Simulation summary

B2NP [Cmm2] by PBE+D3(BJ) -> electron effective mass 0.42 electron masses
Ga₃P₂As [#115] by PBE0@PBE -> theoretical smallest direct gap 2.717 eV
ZnMg₂O₃ [#164] by r2SCAN meta-GGA -> hole mass (harmonic mean over directions) 1.112 m_e
AlGa₃As₃Sb [#25] by r2SCAN meta-GGA -> hole mass (harmonic mean over directions) 0.131 m_e
Li₄PCl [#166] by PET-OMat-S (machine-learned potential) -> formation energy -1.0 eV per atom
Na2CO3 [C2/m], +1.2% biaxial strain in the (100) plane by revPBE+D3(BJ) -> volume 12 Å³ per atom; vs experiment: unstrained Na2CO3 (C2/m): volume = 11.52 Å³/atom (diffraction)
GeSiO₄ [#113], +2% biaxial strain in the (001) plane by rigid-ion Morse (force field) -> energy relative to the unstrained cell 9.251 meV/atom, mean in-plane stress, positive in tension 7.902 GPa
GeSc₂Se₂Te₂, freestanding sheet by rVV10 -> formation energy -0.9 eV per atom
NiAs-type MoN [#194] by r2SCAN+rVV10 -> density of states within about 0.2 eV of the Fermi level 0.459 states/eV per atom, mean Fermi velocity 7.169 10⁵ m/s
AlGaAsSb [#160] by DFT-LDA (remark: without LO-TO splitting) -> highest zone-center phonon 360 cm⁻¹
SnS₂ [#227], +0.5% biaxial strain in the (001) plane by DFT (PBE) -> energy relative to the unstrained cell 0.242 meV/atom, mean in-plane stress, positive in tension 0.308 GPa
Hf₂SrBa₃O₈ [#38] by DFT (PBE) (remark: doubtful) -> electron effective mass 0.51 electron masses
R8 Si [#148], -1% biaxial strain in the (0001) plane by SCC-DFTB (tight binding) (remark: without LO-TO splitting) -> highest zone-center phonon 492 cm⁻¹; vs experiment: unstrained Si (diamond cubic, Fd-3m): highest zone-centre phonon = 520 cm⁻¹ (single crystal, micro-Raman)
willemite-II Si₃N₄ [#220], +2% biaxial strain in the (001) plane by DFT (PBEsol) -> static dielectric constant 10; vs experiment: unstrained Si3N4 (amorphous): static permittivity = 7.5 (298 K)
layered alpha-AlLiO₂ by DFT-LDA -> static dielectric constant 11
NiCuFe₆ [#123] by EAM (force field) -> lowest optical phonon at the zone centre (negative if imaginary) 105.5 cm⁻¹
LiMg2 [P-3m1], +2.25% uniaxial strain along [11-20], other dimensions held by MEAM (force field) -> uniaxial stress, positive in tension 0.988 GPa
V2S5 [Cmmm] by DFT (PBE) -> formation energy -0.4 eV per atom
SnGe₂Se₃ [#71] by DFT (PBE) -> formation energy -0.3 eV per atom
SrCl₂ [#58] by r2SCAN+D3(BJ) -> mean electronic relative permittivity 2.552, long-wavelength refractive index (mean over directions) 1.597; vs experiment: SrCl2 (Fm-3m): refractive index = 1.65 (at 589 nm); SrCl2 (fluorite, Fm-3m): electronic permittivity = 2.72 (low temperature)
NbHfBa₂O₆ [#123], +2.25% shear strain between [001] and [110] by DFT (PBEsol) -> mean distance to the nearest neighbour 2.215 Å, shortest distance from Nb to its first shell of neighbours 2.033 Å, longest distance from Nb to its first shell of neighbours 2.058 Å
Heusler Zn₂AgAu, on the lattice of AuCuZn2 by DFT (PBE) -> density of states within about 0.2 eV of the Fermi level 0.229 states/eV per atom, mean Fermi velocity 14.52 10⁵ m/s
TiHf₂ZrO₈ [#21] by TPSS (remark: doubtful: it includes the strain energy of another functional's geometry) -> formation energy -3.4 eV per atom
ZnMgO₂ [#156], +3% shear strain between [1-100] and [11-20] by DFT (PBE) -> theoretical band gap 1.7 eV; vs experiment: Mg0.5Zn0.5O (alloy): band gap = 4.5 eV (film, metastable solid solution)